First-principles data

[SCAN+rVV10] tetragonal CdAuCuSiTe4 (I-4, no. 82): volume = 28 Å³/atom
[r²SCAN+SOC] rhombohedral W5Nb2 (R-3m, no. 166), +1% equibiaxial strain in (0001): volume = 17 Å³/atom
[PET-MAD-S 1.6 (machine-learned potential)] hexagonal In3Ru2Sc3 (P-62m, no. 189): volume = 20 Å³/atom
[DFT (r2SCAN)] orthorhombic Al3PAsSb (C222, no. 21): volume = 24 Å³/atom
[r²SCAN+D3(BJ)+SOC] orthorhombic Pd3AuW2 (Pmm2, no. 25), +1.6% [001] uniaxial strain: volume = 15 Å³/atom
[optPBE-vdW] rhombohedral Ga4AsBi3 (R3m, no. 160): volume = 31 Å³/atom
[SevenNet-l3i5 (machine-learned potential)] open-framework Si (Si24), +0.8% [010] uniaxial strain: volume = 22 Å³/atom; vs experimental value: unstrained Si (Fd-3m): volume 20.02 Å³/atom (diffraction)
[DFT-LDA] rhombohedral SnGe4SSe4 (R3m, no. 160), -1% [0001] uniaxial strain (remark: doubtful: it relaxed to a cell whose proportions differ from the given one's by over 8%): volume = 22 Å³/atom
[rev-vdW-DF2] 3R-MoSe2 (R3m), +1.5% uniaxial strain along [11-20]: volume = 21 Å³/atom
[DFT-LDA] half-Heusler LuNiSb (F-43m): volume = 19 Å³/atom; vs experimental value: volume 20.04 Å³/atom (diffraction)
[DFT (r2SCAN)] monoclinic La3AsP (C2/m, no. 12): volume = 33 Å³/atom
[r²SCAN+SOC] orthorhombic InZn3Zr2 (Pmm2, no. 25): volume = 18 Å³/atom
[SOGGA] chalcopyrite AlAgS2: volume = 20 Å³/atom; vs experimental value: volume 20.80 Å³/atom (diffraction)
[revTPSS] omega-Fe: volume = 12 Å³/atom; vs experimental value: Fe (Im-3m): volume 11.64 Å³/atom (10 K, diffraction)
[DFT-LDA] ZrAgZn2 (Fm-3m): volume = 15 Å³/atom
[DFT (PBEsol)] cubic Cu2Mo (Fd-3m, no. 227): volume = 12 Å³/atom
[PET-MAD-S 1.6 (machine-learned potential)] CaAuN (P42/mmc): volume = 18 Å³/atom
[PET-OMat-S (machine-learned potential)] HfZr3In2 (P-3m1): volume = 22 Å³/atom
[DFT (r2SCAN)] monoclinic TiZn2O4 (C2/m, no. 12): volume = 11 Å³/atom; vs experimental value: TiZn2O4 (P4322): volume 10.81 Å³/atom (diffraction)
[DFT (r2SCAN)] orthorhombic NbBiO4 (Pbcn, no. 60): volume = 14 Å³/atom; vs experimental value: NbBiO4 (P-1): volume 13.55 Å³/atom (diffraction)
[hybrid DFT (HSE06)] tetragonal Ga2CuIr2MnTi2 (P-4m2, no. 115): volume = 14 Å³/atom
[PBEsol+D3(BJ)] rhombohedral CO2 (R-3m, no. 166), P = 1.5 GPa: volume = 12 Å³/atom; vs experimental value: CO2 (Pa-3) at ambient pressure: volume 14.82 Å³/atom (150 K, diffraction)
[DFT (PBEsol)] orthorhombic ZrMnAg2Se4 (Fmm2, no. 42): volume = 26 Å³/atom
[DFT (r2SCAN)] orthorhombic Zr2NbC (Cmcm, no. 63): volume = 17 Å³/atom
[rSCAN] orthorhombic WTiSi2 (Pmn2_1, no. 31): volume = 14 Å³/atom
[MACE-MPA-0+D3(BJ) (machine-learned potential)] rhombohedral OsThH6 (R-3m, no. 166), +1% equibiaxial strain in (10-10): volume = 9 Å³/atom
[MS2] hexagonal Cd2Y (P6/mmm, no. 191): volume = 24 Å³/atom; vs experimental value: Cd2Y (P-3m1): volume 24.09 Å³/atom (diffraction)
[DFT (PBEsol)] tetragonal Co3Fe2Mn (P4/mmm, no. 123): volume = 11 Å³/atom
[DFT (PBEsol)] trigonal ZrTi2Sr3O9 (P-3m1, no. 164), +2.4% equibiaxial strain in (0001): volume = 13 Å³/atom
[PET-OMat-S+D3(BJ) (machine-learned potential)] GeBiTe3 (R-3), +4.5% uniaxial strain along [1-100]: volume = 32 Å³/atom
[MACE-MPA-0 (machine-learned potential)] cubic Ta3As (Pm-3n, no. 223): volume = 17 Å³/atom; vs experimental value: Ta3As (C2/c): volume 17.00 Å³/atom (diffraction)
[r²SCAN+SOC] trigonal In4NPAs2 (P3m1, no. 156), +1.5% equibiaxial strain in (10-10): volume = 25 Å³/atom